Computed values

| compound | space group | system | functional | remark | result | expt. |
|---|---|---|---|---|---|---|
| CrV$_{7}$ | I4/mmm | - | DFT (PBEsol) | - | density of states within about 0.2 eV of the Fermi energy 1.557 states/eV per atom | - |
| lanthanum oxide (La$_{2}$O$_{3}$) | C2/m | - | DFT (PBEsol) | - | ⟨d⟩ from the La site to its 7 NNs 2.509 Å | - |
| Ti3RuZn4 | P4/mmm | - | OFR2 | - | calculated VBM–CBM gap 0.0 eV | - |
| InAgHf | P6$_{3}$/mmc | - | r2SCAN meta-GGA | - | ρλ along the c-axis 5.401 10⁻¹⁶ Ω m² | - |
| In2Ga2PAs3 | P3m1 | +1.2% uniaxial strain along [0001] | HSE06 hybrid DFT | - | calculated VBM–CBM gap 0.5 eV | - |
| AuAsO$_{2}$ | P2$_{1}$/m | - | r2SCAN meta-GGA | - | V/N 16 Å³/atom | - |
| Ta2AgAl | I4/mmm | - | SOGGA | - | calculated VBM–CBM gap 0.0 eV | - |
| Zn$_{6}$CdS$_{7}$ | R3m | +3.6% shear strain between [11-20] and [0001] | r2SCAN meta-GGA | without LO-TO splitting | highest-frequency Γ mode without LO–TO splitting 347 1/cm | - |
| chalcopyrite CuGaS2 | I-42d | - | AM05 | - | V/N 18 Å³/atom | volume 18.75 Å³/atom (diffraction) |
| CsHI$_{2}$ | C2/c | - | DFT-LDA | - | enthalpy of formation -1.1 eV/atom | - |
| α-thorium silicate | - | - | MS1 | - | enthalpy of formation -3.5 eV/atom | formation enthalpy -2144 kJ/mol (powder, 298 K, oxide melt solution calorimetry) |
| HfSi$_{7}$ | Fm$\bar{3}$m | - | HSE06 hybrid DFT | - | enthalpy of formation 0.3 eV/atom | - |
| Pb$_{2}$MgSe$_{3}$ | P$\bar{3}$m1 | +2.4% biaxial strain in the (0001) plane, other dimensions held | r2SCAN meta-GGA | doubtful | average electron effective mass 0.17 m0 | - |
| SrRa$_{2}$S$_{3}$ | Immm | - | PET-MAD-S 1.6+D3(BJ) (machine-learned potential) | - | V/N 32 Å³/atom | - |
| Cu5Sn | R32 | - | DFT-LDA | - | V/N 13 Å³/atom | - |
| carbon dioxide (CO$_{2}$) | C2 | -1% biaxial strain in the (001) plane | DD-r2SCANH | - | calculated lowest direct band-gap energy E$_{dir}$ 12.76 eV | - |
| La$_{2}$Zn$_{2}$GeSn | P$\bar{6}$m2 | - | r2SCAN meta-GGA | - | second-order elastic constant C$_{33}$ 105.2 GPa; second-order elastic constant C$_{44}$ 51.17 GPa; isotropic Poisson ratio (VRH) 0.214; polycrystalline longitudinal sound velocity 4.547 km s⁻¹; S-wave velocity of the polycrystalline material 2.742 km s⁻¹; elastic Debye temperature θ$_{D}$ 309.5 K | - |
| Cs2ZnSi | Cmcm | - | HISS | - | orientationally averaged effective hole mass (harmonic average) 0.678 m0; Voigt–Reuss–Hill shear modulus 4.16 GPa; VRH Young's modulus 11.35 GPa; isotropic Poisson ratio (VRH) 0.366; polycrystalline longitudinal sound velocity 2.248 km s⁻¹; S-wave velocity of the polycrystalline material 1.034 km s⁻¹ | - |
| CuAl2-type iron digermanide | - | +2.4% biaxial strain in the (110) plane | DFT (PBEsol) | - | V/N 14 Å³/atom | - |
| PbAl$_{3}$ | Pm$\bar{3}$m | - | PET-OMAD-S (machine-learned potential) | - | enthalpy of formation 0.3 eV/atom | - |
| InGa4As2N2Sb | Cm | - | DFT (PBEsol) | - | V/N 19 Å³/atom | - |
| Sn3Ge3S2Se2Te2 | Cm | - | optB88-vdW | - | average electron effective mass 0.17 m0 | - |
| Zn$_{2}$PdZr$_{3}$ | P4/mmm | - | DFT-LDA | - | V/N 17 Å³/atom | - |
| AgCuB$_{2}$S$_{4}$ | I$\bar{4}$ | - | PET-MAD-S 1.6+D3(BJ) (machine-learned potential) | - | V/N 15 Å³/atom | - |